Calculated properties

When CoNi4Si10 [R-3m] (-1% uniaxial strain along [0001]) is calculated with PBE, the lattice parameter a is 3.841 Å, the cell length c is 46.44 Å, the ρ is 4.824 g/cc, the mean NN distance is 2.321 Å, the minimum distance from Ni to its nearest neighbors is 2.321 Å and the distance from Ni to its farthest first-shell neighbor is 2.377 Å.

Experimentally, unstrained Si (Si(IV), hexagonal hP4, P63/mmc) has a = 3.8, c = 6.28 Å (293 K, metastable phase). Experimentally, unstrained Si (phase not stated) has a density of 2.33 g/cm³ (p+ diffused layer). We ran PBEsol on lonsdaleite Si (+3.6% biaxial strain in the (0001) plane) and found that its lattice parameter a is 3.964 Å, its cell length c is 6.255 Å, its ρ is 2.192 g/cc, its mean NN distance is 2.376 Å, its minimum distance from Si to its nearest neighbors is 2.376 Å and its distance from Si to its farthest first-shell neighbor is 2.409 Å.

We ran PBEsol on LuYIn<sub>4</sub>Ga<sub>2</sub> [Pmm2, No. 25] (+2% biaxial strain in the (001) plane) and found that its lattice parameter a is 4.458 Å, its unit-cell edge length b is 4.539 Å, its cell length c is 8.768 Å, its ρ is 8.074 g/cc, its mean NN distance is 3.098 Å and its minimum distance from Y to its nearest neighbors is 3.078 Å.

When CdZn<sub>5</sub>S<sub>6</sub> [R3m, No. 160] (-1% uniaxial strain along [0001]) is calculated with PBEsol, the lattice parameter a is 3.844 Å, the cell length c is 56.27 Å, the ρ is 4.370 g/cc, the mean NN distance is 2.325 Å, the minimum distance from Cd to its nearest neighbors is 2.461 Å and the distance from Cd to its farthest first-shell neighbor is 2.497 Å.

When a two-dimensional crystal of HfTiS<sub>2</sub>Se<sub>2</sub> is calculated with PBE, the lattice parameter a is 3.601 Å, the unit-cell edge length b is 6.230 Å, the mean NN distance is 2.509 Å, the separation of the outermost nuclei along the surface normal is 3.028 Å, the minimum distance from Hf to its nearest neighbors is 2.515 Å and the distance from Hf to its farthest first-shell neighbor is 2.684 Å.

When unstrained AlN (P63mc) is measured, the density is 3.23 g/cm³ (typical polycrystalline ceramic). When unstrained AlN (wurtzite, P63mc) is measured, a = 3.112 Å (300 K). We ran PBE on wurtzite AlN [P63mc] (-0.8% uniaxial strain along [0001]) and found that its lattice parameter a is 3.141 Å, its cell length c is 4.988 Å, its ρ is 3.194 g/cc, its mean NN distance is 1.905 Å, its minimum distance from N to its nearest neighbors is 1.905 Å and its distance from N to its farthest first-shell neighbor is 1.912 Å.

Experimentally, unstrained CaCd2As2 (CaAl2Si2 type, P-3m1) has a density of 5.74 g/cm³ (X-ray density, X-ray diffraction). Experimentally, unstrained CaCd2As2 (P-3m1) has a = 4.391, c = 7.184 Å. When CaCd<sub>2</sub>As<sub>2</sub> [P-3m1, No. 164] (+1.5% biaxial strain in the (0001) plane) is calculated with PBE, the lattice parameter a is 4.519 Å, the cell length c is 7.154 Å, the ρ is 5.445 g/cc, the mean NN distance is 2.835 Å, the minimum distance from Ca to its nearest neighbors is 3.104 Å and the distance from Ca to its farthest first-shell neighbor is 3.104 Å.

When GaAlAsSb [P3m1, No. 156] (+2% biaxial strain in the (0001) plane) is calculated with PBEsol, the lattice parameter a is 4.243 Å, the cell length c is 6.806 Å, the ρ is 4.590 g/cc, the mean NN distance is 2.536 Å, the minimum distance from Al to its nearest neighbors is 2.550 Å and the distance from Al to its farthest first-shell neighbor is 2.674 Å.

We ran PBEsol on In<sub>3</sub>GaP<sub>3</sub>Sb [Pmm2, No. 25] and found that its lattice parameter a is 4.176 Å, its unit-cell edge length b is 8.410 Å, its cell length c is 5.905 Å, its ρ is 5.036 g/cc and its mean NN distance is 2.503 Å.

We ran PBE on Al<sub>2</sub>PAs [R-3m, No. 166] (-1% biaxial strain in the (0001) plane) and found that its lattice parameter a is 3.600 Å, its cell length c is 18.42 Å, its ρ is 3.853 g/cc, its mean NN distance is 2.556 Å, its minimum distance from P to its nearest neighbors is 2.528 Å and its distance from P to its farthest first-shell neighbor is 2.528 Å.

When Al<sub>8</sub>P<sub>4</sub>Sb<sub>3</sub>As [R3m, No. 160] (-3% biaxial strain in the (0001) plane) is calculated with PBEsol, the lattice parameter a is 7.888 Å, the cell length c is 20.34 Å, the ρ is 3.545 g/cc, the mean NN distance is 2.411 Å, the minimum distance from Al to its nearest neighbors is 2.343 Å and the distance from Al to its farthest first-shell neighbor is 2.621 Å.

We ran PBE on MgHg<sub>3</sub>Ge<sub>2</sub>Se<sub>8</sub> [C2, No. 5] and found that its lattice parameter a is 8.229 Å, its unit-cell edge length b is 11.54 Å, its cell length c is 8.232 Å, its ρ is 5.960 g/cc, its mean NN distance is 2.492 Å and its interaxial angle β in the conventional cell is 90.02 °.

We ran LDA on GeSi<sub>2</sub>N<sub>4</sub> [R3m, No. 160] and found that its lattice parameter a is 5.551 Å, its cell length c is 13.67 Å, its ρ is 5.048 g/cc, its mean NN distance is 1.836 Å, its minimum distance from Ge to its nearest neighbors is 1.841 Å and its distance from Ge to its farthest first-shell neighbor is 1.959 Å.

When Ni2Si (Pnma) is measured, a = 4.99, b = 3.72, c = 7.03 Å (diffraction, on the paper's own axes). When unstrained Ni2Si (orthorhombic, Pnma) is measured, the density is 7.4 g/cm³ (298 K). When Ni<sub>2</sub>Si [Pnma, No. 62] (+1% uniaxial strain along [100]) is calculated with PBEsol, the lattice parameter a is 4.955 Å, the unit-cell edge length b is 3.696 Å, the cell length c is 6.985 Å, the ρ is 7.554 g/cc, the mean NN distance is 2.300 Å and the minimum distance from Ni to its nearest neighbors is 2.287 Å.

In the lab, unstrained Li3Al2 (R-3m) shows a = 4.482, c = 14.18 Å (powder X-ray diffraction). When Li<sub>3</sub>Al<sub>2</sub> [R-3m, No. 166] (+1.2% biaxial strain in the (11-20) plane) is calculated with r2SCAN, the lattice parameter a is 4.478 Å, the cell length c is 14.29 Å, the ρ is 1.511 g/cc, the mean NN distance is 2.729 Å, the minimum distance from Al to its nearest neighbors is 2.702 Å and the distance from Al to its farthest first-shell neighbor is 3.253 Å.

When HfW<sub>2</sub>TiO<sub>8</sub> [Pm, No. 6] (-3% uniaxial strain along [010]) is calculated with PBEsol, the lattice parameter a is 4.858 Å, the unit-cell edge length b is 2.831 Å, the cell length c is 9.725 Å, the ρ is 8.964 g/cc, the mean NN distance is 1.966 Å and the minimum distance from W to its nearest neighbors is 1.943 Å.